First-principles data

Calculations on Zn2MnO4 (space group P4322) with hybrid DFT (HSE06) yield a computed min. direct gap of 3.35 eV.
Calculations on LaCeO2Te (space group I4mm) with DFT (r2SCAN) yield an electron band mass of 2.00 m_e.
Experimentally, LiPd (P-6m2) has a volume of 13.70 Å³/atom (diffraction). Calculations on LiPd (space group P-6m2) with DFT (r2SCAN) yield a V/N of 13.7 A^3/atom.
Calculations on Mo2RuPd (space group I4/mmm) with DFT (r2SCAN) yield an incompressibility of 278 GPa.
With r2SCAN+rVV10, we obtain for BaIrB (space group P4/nmm) a magnitude of the B quadrupole coupling constant of 0.956 MHz and a highest zero-field quadrupole resonance frequency of the B nuclei of 0.478 MHz.
Calculations on V5C2 (space group C2/c) with DFT (r2SCAN) yield a V 3d orbital occupancy per atom of 3.9, an occupied V 3d band centre relative to E_F of -2.11 eV, a C 2p orbital occupancy per atom of 3.4 and an occupied C 2p band centre relative to E_F of -4.46 eV.
With DFT (r2SCAN), we obtain for LaCo2Zn5 (space group Immm) a Zn 3d orbital occupancy per atom of 10 and an occupied Zn 3d band centre relative to E_F of -7.31 eV.
Calculations on PmPuBr5 (space group P21/m) with hybrid DFT (HSE06) (remark: 4f levels left out) yield a computed min. direct gap of 0.61 eV.
With hybrid DFT (HSE06), we obtain for Cs2RbK2CuSb2 (space group R-3m) a computed min. direct gap of 1.98 eV, a computed band gap with SOC of 1.61 eV and a computed E_g^dir (with SOC) of 1.83 eV.
With DFT (r2SCAN), we obtain for YPuO2Te (space group I4mm) a N_v at 300 K of 8.1e+20 cm^-3, an energy offset ΔE to the next same-spin valence band of 0.28 eV and an absolute VBM↑–VBM↓ separation of 1.02 eV.
With hybrid DFT (HSE06), we obtain for Rb4CdV5O15Cl (space group P4) a computed energy band gap of 3.60 eV.
Calculations on AgAu5Sb6 (space group C2/m) with DFT (r2SCAN) yield a real dielectric function ε_1(633 nm) of -23 and an optical dielectric constant (imaginary part, 633 nm) of 17.
Calculations on K3B6O10Cl (space group R3m) with DFT (r2SCAN) yield an elastic stiffness C11 of 132 GPa, an elastic stiffness C12 of 27.4 GPa, an elastic stiffness C13 of 40.1 GPa, an elastic stiffness C33 of 60.7 GPa, an elastic stiffness C44 of 41.9 GPa and an elastic stiffness C14 of 18.4 GPa.
With r2SCAN+U, we obtain for Na3V(SO4)3 (space group P-1) a formation energy of -1.98 eV/atom.
Calculations on Sr2Au3Sn6 (space group P-62m) with DFT (r2SCAN) yield a D(E_F) with spin-orbit interaction of 0.35 per eV per atom.
Calculations on Y2CoGe3 (space group Cm) with DFT (r2SCAN) yield an imaginary part of the interband dielectric function at 0.5 eV of 54, an imaginary part of the interband dielectric function at 0.75 eV of 45, an imaginary part of the interband dielectric function at 1 eV of 35, an imaginary part of the interband dielectric function at 1.25 eV of 26, an imaginary part of the interband dielectric function at 1.5 eV of 29 and an imaginary part of the interband dielectric function at 2 eV of 21.
With DFT (r2SCAN), we obtain for Ta5VW6 (space group Immm) a Ta 5d orbital occupancy per atom of 4.0, an occupied Ta 5d band centre relative to E_F of -2.17 eV, a V 3d orbital occupancy per atom of 3.8, an occupied V 3d band centre relative to E_F of -1.41 eV, a W 5d orbital occupancy per atom of 5.0 and an occupied W 5d band centre relative to E_F of -2.05 eV.
With DFT (r2SCAN), we obtain for Ca3(SeO4)(TeO3)2 (space group P21) an effective electron mass at 6° to the ab-plane normal of 1.4 m_e, an electron effective mass in a direction tilted 6 degrees from the a axis of 3.0 m_e and an effective mass of electrons along the crystallographic b axis of 3.3 m_e.
Measurements on TlTe0.5S1.5 (Pnma) find a smallest direct gap of 1.61 eV (UV/Vis/NIR absorption). Calculations on ordered TlTe0.5S1.5 (space group Pnma) with hybrid DFT (HSE06) yield a computed energy band gap of 1.71 eV.
With DFT (r2SCAN), we obtain for Y3MgCuAu2In2 (space group Amm2) a V/N of 22.1 A^3/atom.
With r2SCAN+rVV10, we obtain for CoAuTe4 (space group C2/m) a Te 5p orbital occupancy per atom of 4.2 and an occupied Te 5p band centre relative to E_F of -3.53 eV.
With r2SCAN + SOC, we obtain for VFe2Ru (space group F-43m) a net spin magnetization of 1.12 T.
With DFT (r2SCAN), we obtain for V2Mn12P7 (space group P-6) a mean Bader charge on vanadium atoms of 1.17 e, a mean Bader charge on manganese atoms of 0.54 e and a mean Bader charge on phosphorus atoms of -1.27 e.
Calculations on C8H4O8Pb2 (space group P-1) with r2SCAN+rVV10 yield a computed E_g^dir (with SOC) of 3.85 eV.